First-principles data

Within LDA, tetragonal Mg1 O2 Sn1 (space group No. 99) is found to have a computed band-gap energy of 1.4 eV.
zinc-blende BeTe was studied in GLLB-SC, where its computed band-gap energy equals 3.2 eV. Experimentally, it has a band gap of 2.8 eV.
Within PBE0, cubic BaZrO<sub>3</sub> (space group No. 221) (+1.5% biaxial strain in (001), no Poisson relaxation) is found to have a computed band-gap energy of 5.3 eV. When unstrained BaZrO3 (perovskite, Pm-3m) is measured, the band gap is 5.0 eV (powder, optical spectroscopy).
Li4H3O3Cl (space group P21/m) was studied in HSE06@PBE, where its computed band-gap energy equals 6.4 eV.
Within PBE0@PBE, alpha-cadmium sulfate (ε_[001] = -1.5%, uniaxial) is found to have a computed band-gap energy of 5.7 eV.
hexagonal O6 Pb1 Sr1 Ti2 (space group No. 187) was studied in r²SCAN, where its computed band-gap energy equals 2.1 eV. As measured, Pb0.5Sr0.5TiO3 (alloy) has an optical gap of 3.55 eV (film).
Within HSE06@PBE, monoclinic O8 Si3 Sn1 (space group No. 12) is found to have a computed band-gap energy of 5.4 eV.
Within PW91, cubic double perovskite Sr2CdWO6 (space group #225) (at p = 2 GPa) is found to have a computed band-gap energy of 3.0 eV.